## Mg2NiSi in No. 194
DFT (r2SCAN) results
density: 3.60 g/cm³
energy above competing phases: 65 meV/atom
cohesive energy: 3.46 eV/atom
states at Fermi level: 0.36 per eV per atom

## Ti2NbAl in No. 139
DFT (r2SCAN) results
bulk modulus: 134 GPa

## La2Pt3Bi in No. 166
DFT (PBE) results
density: 13.19 g/cm³
energy above competing phases: 235 meV/atom
cohesive energy: 5.42 eV/atom
states at Fermi level: 0.65 per eV per atom

## CrVO3 in No. 161
r²SCAN+U results
density: 5.05 g/cm³
energy above competing phases: 8 meV/atom

## Ti2Al in P-6m2
DFT (r2SCAN) results
volume: 16.7 Å³ per atom

## HfWCo in No. 74
DFT (r2SCAN) results
density: 14.60 g/cm³
energy above competing phases: 192 meV/atom
cohesive energy: 6.43 eV/atom
states at Fermi level: 1.05 per eV per atom

## Ce2NiN2 in No. 139
DFT (r2SCAN) results
density: 8.06 g/cm³
energy above competing phases: 4 meV/atom
cohesive energy: 5.79 eV/atom
states at Fermi level: 0.65 per eV per atom

## K2NiOsO6 in No. 225
r²SCAN+rVV10 results
largest atomic moment: 1.69 μB
magnetisation: 0.00 T
lead of parallel spins over the best other order: -52 meV per magnetic atom

## CNSF3 in No. 36
r²SCAN+D4 results
volume: 15.6 Å³ per atom

## K2MgCl4 in No. 139
DFT (r2SCAN) results
computed band gap: 5.69 eV

## Fe2RhPd in No. 123
DFT (r2SCAN) results
magnetic moment: 1.98 μB per atom

## CuFeCl6 in No. 146
r²SCAN+rVV10 results
formation energy: -0.87 eV per atom

## nickel trifluoride (NiF3) in No. 148, double counting: following, kelvin: 600
PBEsol+DMFT at 600 K with no U on the anions, paramagnetic results
paramagnet's gap by DMFT: 1.3 eV
paramagnet's largest lasting local moment along one axis by DMFT: 1.8 μB
largest instantaneous local moment along one axis by DMFT: 1.85 μB

## bismuth telluride bromide (BiTeBr) in No. 62
hybrid DFT (HSE06) results
computed band gap: 1.79 eV
measured: BiTeBr (P3m1): band gap = 0.62 eV

## SrNiF6 in Ia-3
a learned potential, on a structure that the potential relaxed and DFT didn't results
volume by a learned potential, on a structure that it relaxed and DFT didn't: 12.72 Å³ per atom
formation energy by a learned potential, on a structure that it relaxed and DFT didn't: -2.527 eV per atom
energy above rivals by a learned potential, on a structure that it relaxed and DFT didn't: 56 meV per atom
measured: SrNiF6 (R-3m): volume = 12.02 Å³/atom (diffraction)

## cesium hexachlorotungstate(V) (CsWCl6) in No. 15
r²SCAN+U results
spin polarisation of a current along its best direction: 0.0 %
largest altermagnetic splitting: 0.00 eV
mean altermagnetic splitting: 0.000 eV
lead of the best altermagnetic order over the best other: -0.3 meV per magnetic atom

## PtCrO4 in No. 109
DFT (r2SCAN) results
volume: 10.2 Å³ per atom

## Li2Ni2TeO6 in No. 12
r²SCAN+U results
density: 5.23 g/cm³
energy above competing phases: 14 meV/atom

## Mn2O(PO4) in No. 15
r²SCAN+U results
density: 3.97 g/cm³
energy above competing phases: 20 meV/atom

## VRuP2 in P-3m1, no spin
DFT (r2SCAN) results
volume: 13.7 Å³ per atom

## KTiSb in No. 129
r²SCAN+rVV10 results
formation energy: -0.53 eV per atom

## YZrPt2 in No. 31
DFT (r2SCAN) results
magnetic moment: 0.00 μB per atom

## CrTi2O5 in No. 63
r²SCAN+U results
formation energy: -2.93 eV per atom

## LiCuFeF6 in Pc
DFT (r2SCAN) results
remark: the magnetic order is undecided
magnetic moment: 0.44 μB per atom

## Gd2O2(CN2) in P-3m1
DFT (PBE) results
formation energy: -2.11 eV per atom

## GaCr2TaO8 in No. 65
DFT (r2SCAN) results
formation energy: -2.36 eV per atom

## Ta3SI7 in No. 186
DFT (r2SCAN) results
electronic permittivity by r2SCAN: 7.60

## Rb3Ag3F13 in No. 1, metal: Li
DFT (r2SCAN) results
reduction limit against Li: 6.11 V
capacity for Li of the first step of reduction: 31 mAh/g

## Sr3InO in No. 221, no spin
DFT (r2SCAN) results
formation energy: -1.46 eV per atom

## Fe(OH)Cl in No. 186
r²SCAN+rVV10 results
magnetic moment: 0.00 μB per atom

## TiVCN in No. 123
DFT (r2SCAN) results
formation energy: -1.21 eV per atom

## Rb2NiMnCl6 in No. 123
r²SCAN+U+rVV10 results
volume: 23.9 Å³ per atom